Simulation summary

With optB88-vdW, we obtain for GeSiN2O (P21) (-2% strain applied along the [010] axis) a calculated direct gap E_g,dir of 3.858 eV.

Calculations on HfTiZr2O8 (I-42m) with revTPSS yield a calculated direct gap E_g,dir of 3.735 eV.

With HSE06@PBE, we obtain for Mg4SnGeSi2N8 (P1) a calculated direct gap E_g,dir of 4.297 eV.

Calculations on Ba2TiSnO6 (Fm-3m) (-1.2% biaxial strain in the (001) plane) with WC yield a calculated direct gap E_g,dir of 3.172 eV.

Calculations on SnGeTe2 (Pmn21) with DFT (r2SCAN) yield a calculated direct gap E_g,dir of 0.483 eV.

Calculations on MgZnTe2 (P-4m2) with DFT (LDA) yield a calculated direct gap E_g,dir of 1.558 eV.

Calculations on HfSTe (F-43m) with hybrid DFT (HSE06) yield a calculated direct gap E_g,dir of 0.311 eV.

Calculations on PbGe3Se4 (Pm) (+1.5% (001) biaxial strain) with B3LYP yield a calculated direct gap E_g,dir of 1.976 eV.

With HSEsol, we obtain for KBa4Sb3O (I4/mcm) a calculated direct gap E_g,dir of 1.649 eV.

With GW (G0W0@PBE), we obtain for InScNP (P3m1) a calculated direct gap E_g,dir of 1.695 eV.

With HSE06@PBE, we obtain for PbSnO2 (R3m) (-3% (0001) biaxial strain) a calculated direct gap E_g,dir of 1.819 eV.

Calculations on BaPbTi2O6 (P4/mmm) with hybrid DFT (HSE06) yield a calculated direct gap E_g,dir of 3.144 eV.

With DFT-PBEsol, we obtain for In2GaN3 (Cm) ((010) plane strained biaxially by -1.5%, remaining dimensions unchanged) a calculated direct gap E_g,dir of 0.308 eV.

Calculations on a 2D sheet of Sn2AsPCl2 with HSE06@PBE yield a calculated direct gap E_g,dir of 2.324 eV.

With hybrid DFT (HSE06), we obtain for Cd5Se2Te3 (I-4m2) a calculated direct gap E_g,dir of 1.433 eV.

With rev-vdW-DF2, we obtain for PbSnCSe (R3m) a calculated direct gap E_g,dir of 0.480 eV.

With HSE06@PBE, we obtain for Zn4S3O (Cm) (+1.2% (010) biaxial strain) a calculated direct gap E_g,dir of 1.738 eV.

Calculations on HfSiO4 (I-4m2) (-0.75% (001) biaxial strain) with DFT (LDA) yield a calculated direct gap E_g,dir of 3.977 eV.

Calculations on BaCaTi2O6 (Pm) with hybrid DFT (HSE06) yield a calculated direct gap E_g,dir of 3.704 eV.

When LaNbO4 (monoclinic fergusonite, C2/c) is measured, the band gap is 4.35 eV (powder, UV-vis diffuse reflectance). Calculations on LaNbO4 (Cmmm) with WC yield a calculated direct gap E_g,dir of 2.391 eV.

With DFT-PBE, we obtain for Hf2SnSiO8 (I-4m2) (+2% biaxial strain in the (001) plane) a calculated direct gap E_g,dir of 3.311 eV.

Experimentally, unstrained In4Se3 (Pnnm) has a band gap of 0.65 eV. Calculations on In4Se3 (Pnnm) (+3.6% (001) biaxial strain) with HSE03 yield a calculated direct gap E_g,dir of 0.442 eV.

Calculations on Sc2Ge2Te5 (P-3m1) with GW (G0W0@PBEsol) yield a calculated direct gap E_g,dir of 1.027 eV.

Experimentally, unstrained NaNbO3 (Pbcm) has a smallest direct gap of 4.45 eV (295 K, spectroscopic ellipsometry). With PBE0, we obtain for NaNbO3 (R3m) (+1.6% strain applied along the [0001] axis) a calculated direct gap E_g,dir of 5.695 eV.